Compound; Symmetry; Case; Functional; Calculated minimum direct band gap [eV]; experiment
Y2Sc5GaN8; P4/mmm; -; r2SCAN; 0.565; -
MgZn2O3; P3m1; +1.5% biaxial strain in the (0001) plane, other dimensions held; PBEsol; 1.111; MgZn2O3 (alloy, P63mc): band gap = 3.99 eV (film, optical transmission)
TiZrBa2O6; Fm-3m, #225; ε_biax = +1.6% in the (110) plane, all other strains zero; HSE06; 3.756; -
Zr3TiO8; I4/mmm, #139; -; HSE06; 3.317; -
ZnPbSSe; P3m1, #156; fixed PbCdSSe cell; LDA; 1.635; -
ZnMg3O4; Cmmm, #65; -; WC; 3.159; -
NaCl-type NaBr; -; under biaxial strain of +1.2% in the (001) plane; PBE+D3(BJ); 4.192; unstrained NaBr (Fm-3m): band gap = 7.4 eV
AlB3N3P; Pmm2; -; revPBE+D3(BJ); 1.752; -
SnZrPb2O6; P4mm, #99; -; HSE06; 3.884; -
Li3N; P6/mmm, #191; -; GW (G₀W₀@PBE); 1.899; -
HfZr2SnO8; Amm2; -; PBE; 2.812; -
AlGaIn2N4; P3m1, #156; -; PBE; 0.532; -